First-principles data

Cl2 Se2 Zr1 [P-1] by HLE17 (remark: doubtful) → CBM effective mass 3.15 m_0
LaNi4Ge (lanthanum nickel germanide) [Cmmm] by HSE → bulk modulus B 136 GPa
Ga7 N3 P2 Sb2 [R3m] by r²SCAN → formation energy -0.1 eV/atom
Mg-Ag-Zn compound MgAgZn [Imma] by r²SCAN → bulk resistivity at room temperature 8 micro-ohm cm
Pt-Ag compound PtAg3 [Pm-3m], +3% [111] uniaxial strain, lateral dimensions fixed by HSEsol (remark: doubtful: differences from other cells or methods may come from unequal k-meshes, smearings or other settings; without LO-TO splitting) → highest optical phonon frequency at Γ 176 cm⁻¹
AlN (aluminum nitride) [R3m], [0001] axis strained uniaxially by -0.8% by r²SCAN (remark: without LO-TO splitting) → highest optical phonon frequency at Γ 884 cm⁻¹ [expt.: AlN (F-43m): highest zone-centre phonon = 646 cm⁻¹ (film, infrared spectroscopic ellipsometry)]
Cs1 H1 O1 [Cmc2_1], (001) biaxial strain, ε = -1.5% by LDA → V/N 16 Å^3/atom
bcc Mo, [001] axis strained uniaxially by +3% by r²SCAN → crystallographic density D_x 10.04 g/cm3, average distance from each atom to its closest neighbor 2.743 angstrom, shortest Mo nearest-neighbour distance 2.743 angstrom, longest Mo bond length in the first coordination shell 2.743 angstrom, average lateral strain -0.711 % [expt.: unstrained Mo (Im-3m): density = 10240 kg/m³]
BaOsO3 [Pm-3m], at 16 GPa by BEEF-vdW → softest optical mode frequency at q = 0 (negative if unstable) 135.4 cm⁻¹
LaYS2 [R3m] by r²SCAN → basal-plane resistivity scaling figure of merit (ρ_0λ) 38.24 10⁻¹⁶ Ω m², (ρλ)_c 64.72 10⁻¹⁶ Ω m²
Al1 B3 Ga1 N5 [R3m] by GGA-PBEsol → formation energy -0.8 eV/atom
As1 In8 P7 [F-43m] by GFN1-xTB (tight binding) → Vickers hardness H_V from an empirical formula 3.611 GPa, v_L (polycrystal) 4.562 km s⁻¹, transverse elastic wave velocity in the polycrystal 2.258 km s⁻¹, Debye temperature from elastic constants 252.2 K
Ge1 Si5 Sn4 [I-4m2] by PBEsol+D3(BJ) → stiffness matrix element C33 105.9 GPa, stiffness matrix element C44 49.84 GPa, VRH Poisson's ratio 0.252, Vickers hardness H_V from an empirical formula 6.067 GPa, v_L (polycrystal) 5.188 km s⁻¹, transverse elastic wave velocity in the polycrystal 2.987 km s⁻¹
hexagonal close-packed Al, [0001] axis strained uniaxially by -0.8% by GGA-PBEsol → V/N 16 Å^3/atom [expt.: unstrained Al (Fm-3m): volume = 16.41 Å³/atom (diffraction)]
LiO (lithium oxide) [P-62m] by LDA → theoretical E_g (direct) 2.667 eV [expt.: LiO (P63/mmc): optical gap = 3.0 eV (powder, 295 K, UV/Vis diffuse reflectance)]
D019 WIr3 by r²SCAN+rVV10 → formation energy -0.4 eV/atom